PBEsol run on vacancy-ordered double perovskite rubidium hexachlorotitanate(IV) (Fm-3m) finished: volume = 26.9 Å³ per atom [experiment: volume = 27.13 Å³/atom (diffraction)]
LAK run on trigonal Hf3ZrNb2N6 (P3m1), -1.2% biaxial strain parallel to (0001) finished: DOS within ~0.4 eV of EF = 0.356 states/eV per atom
PBE run on monoclinic Nb2CoAlS2 (Pm), -1.5% strain along [100], no Poisson relaxation finished: calculated VBM–CBM gap = 0.00 eV
PBEsol run on monoclinic ordered CdSe0.25Te0.75 (Cm), ordered, space group Cm, 46% unlike pairs finished: volume = 32.7 Å³ per atom
LDA run on tetragonal ordered Hf0.2Zr0.8O2 (I4/m), +1.5% biaxial (001) strain at constant perpendicular cell length (remark: doubtful: the result may have an error that comes from the set-up or the analysis) finished: electron effective mass m* = 0.79 mₑ
PBE run on 3C-SiC (F-43m) finished: bulk modulus B0 = 213 GPa [experiment: bulk modulus = 210 GPa (β (cubic))]
optB86b-vdW run on triclinic Sc2Nb2AuAg (P-1), P-1 site ordering (remark: doubtful: it includes the strain energy of another functional's geometry) finished: ΔE vs. Cm order = -2.553 meV per atom
PBE run on orthorhombic Bi3Cu3Sn2 (Pmm2) finished: DOS within ~0.2 eV of EF = 0.400 states/eV per atom
PBEsol run on wurtzite nickel monoxide, at the lattice parameters of ZnO finished: DOS within ~0.2 eV of EF = 1.730 states/eV per atom, average Fermi velocity = 1.854 10⁵ m/s
SevenNet-0 (machine-learned potential) run on orthorhombic ZrNbSi4 (Amm2) finished: G_VRH = 52.83 GPa, VRH Young's modulus = 141.5 GPa
PBE run on La2YScO6 (P3m1) finished: crystal density = 5.800 g/cm3, mean nearest-neighbour (NN) spacing = 2.294 Å, unit-cell parameter a = 3.777 Å, unit-cell parameter c = 11.76 Å, ⟨dNN⟩ (Sc site, 4-fold coordination) = 2.173 Å
PBE+D3(BJ) run on trigonal Cd2Sb2Te5 (P-3m1), +2.25% strain along [11-20], no Poisson relaxation finished: mean nearest-neighbour (NN) spacing = 2.988 Å, smallest first-neighbour distance of cadmium = 2.979 Å, longest Cd–X distance (X = first-shell neighbor) = 3.045 Å